Calculated properties

With r²SCAN+rVV10, we obtain for MgGeO4H2 (P2_1/c) an atomic volume of 8 Å^3/atom.

Calculations on PbCuPd (Cmcm) with r2SCAN meta-GGA yield an atomic volume of 18 Å^3/atom.

With r2SCAN meta-GGA, we obtain for Ca2Pt2Hg (C2/c) an atomic volume of 22 Å^3/atom.

With r2SCAN meta-GGA, we obtain for Bi4Au3Y3 (I-43d) an atomic volume of 26 Å^3/atom.

Calculations on HgCuSc2 (Fm-3m) with GGA-PBEsol yield an atomic volume of 19 Å^3/atom.

Calculations on HfPt5Zn2 (I4/mmm) with r2SCAN meta-GGA yield an atomic volume of 15 Å^3/atom.

With r²SCAN+rVV10, we obtain for H30Si14C6O25 (P-6) an atomic volume of 13 Å^3/atom.

With GGA-PBE, we obtain for UAuCsTe3 (Cmcm) an atomic volume of 37 Å^3/atom.

With r²SCAN+rVV10, we obtain for K2ZnI4 (P21/m) an atomic volume of 40 Å^3/atom.

In experiments on Si (Fd-3m), the volume is 20.02 Å³/atom (diffraction). Calculations on Si (elemental silicon) (I4_1/a) with r2SCAN meta-GGA yield an atomic volume of 18 Å^3/atom.

Calculations on ZnNi4LiGe2 (R-3m) with r2SCAN meta-GGA yield an atomic volume of 12 Å^3/atom.

Calculations on Na2NiFeO4 (C2/m) with r²SCAN+U yield an atomic volume of 10 Å^3/atom.

With r²SCAN+rVV10, we obtain for SnTl2Br6 (Fm-3m) an atomic volume of 31 Å^3/atom.

Calculations on Cu4VSCl6 (F-43m) with r²SCAN+U yield an atomic volume of 23 Å^3/atom.

Calculations on Ba2N4C (C2/m) with r2SCAN meta-GGA yield an atomic volume of 19 Å^3/atom.

With r2SCAN meta-GGA, we obtain for GaPtZr (Pnma) an atomic volume of 18 Å^3/atom.

When LiOH (P4/nmm) is measured, the volume is 9.08 Å³/atom (diffraction). Calculations on LiOH (anhydrous lithium hydroxide) (P6_3mc) with r²SCAN+rVV10 yield an atomic volume of 9 Å^3/atom.

Measurements on Co4NdB (P6/mmm) find a volume of 12.84 Å³/atom (diffraction). With r2SCAN meta-GGA, we obtain for Co4NdB (P6/mmm) an atomic volume of 13 Å^3/atom.

With r2SCAN meta-GGA, we obtain for Ni8Mg (P4/mmm) an atomic volume of 11 Å^3/atom.

Experimentally, MgSO4 (Pnma) has a volume of 11.35 Å³/atom (293 K, diffraction). Calculations on MgSO4 (anhydrous magnesium sulfate) (I-42m) with HSE06 hybrid DFT yield an atomic volume of 12 Å^3/atom.

Calculations on RuFeBa2O6 (C2/m) with PBE+U yield an atomic volume of 14 Å^3/atom.

Calculations on La2MgPtGe2 (P3m1) with GGA-PBE yield an atomic volume of 24 Å^3/atom.

As measured, Cs2ZrF6 (P-3m1) has a volume of 19.81 Å³/atom (diffraction). With r²SCAN+rVV10, we obtain for Cs2ZrF6 (caesium hexafluorozirconate) (P-3m1) an atomic volume of 19 Å^3/atom.

With r2SCAN meta-GGA, we obtain for tetragonal Nb5Ge3 an atomic volume of 17 Å^3/atom.